First-principles data

[HSE06] monoclinic WTiO5 (Pm, no. 6): theoretical smallest valence-to-conduction band gap at the same k-point = 2.473 eV
[PET-MAD-S 1.6 (machine-learned potential)] rhombohedral SnGeSi12 (R3m, no. 160), -1.5% (0001) biaxial strain: total energy per atom referenced to zero strain = 5.479 meV/atom, mean in-plane stress (negative in compression) = -2.848 GPa
[MACE-MPA-0+D3(BJ) (machine-learned potential)] tetragonal Ti2AgInO6 (I-42m, no. 121): frequency of the lowest Γ-point optical mode (negative values denote imaginary frequencies) = -192.7 cm-1
[PBE+D3(BJ)] trigonal ordered SnS0.5Se1.5 (P-3m1, no. 164) (remark: doubtful: it relaxed to a cell whose proportions differ from the given one's by over 8%): atomic volume = 23.7 Å³ per atom
[PBE] monoclinic ScInCu2O4 (C2/m, no. 12) (remark: doubtful): mh* (harmonic average over directions) = 4.699 m₀
[PBEsol] trigonal CuNa2Cl3 (P-3m1, no. 164) (remark: doubtful): mh* (harmonic average over directions) = 2.786 m₀
[r2SCAN+D3(BJ)] monoclinic PtVS4 (P2/m, no. 10), P = 2 GPa: net magnetization = 0.20 μB/atom
[PBEsol] B27 TiSi: cell parameter a = 6.455 angstrom, b lattice parameter = 3.621 angstrom, lattice parameter c = 4.964 angstrom, crystal density = 4.348 g/cm³, mean nearest-neighbor separation = 2.468 angstrom, shortest Si–neighbor distance in the first coordination shell = 2.391 angstrom; vs observed: a = 6.55, b = 3.64, c = 4.99 Å (published cell of synthetic TiSi, on the paper's own axes), density = 4.24 g/cm³ (orthorhombic)
[LDA] BSbO4 (I-4): C33 = 53.40 GPa, C44 = 25.84 GPa, ν (Hill average) = 0.279, aggregate compressional wave velocity VP = 3.986 km/s, polycrystalline shear wave velocity = 2.208 km/s, θD^el = 314.6 K
[r2SCAN] trigonal Ta2Ge (P-3m1, no. 164) (remark: doubtful: it includes the strain energy of another functional's geometry): formation energy per atom = 0.07 eV/atom
[HSE03] rhombohedral TaYP2Cl2 (R-3m, no. 166), P = 6 GPa: theoretical E_gap = 0.00 eV
[PET-OMat-S (machine-learned potential)] Cd3ZnS4 (P-43m), +1% biaxial strain in the (001) plane: total energy per atom referenced to zero strain = 0.893 meV/atom, mean in-plane stress (negative in compression) = 0.577 GPa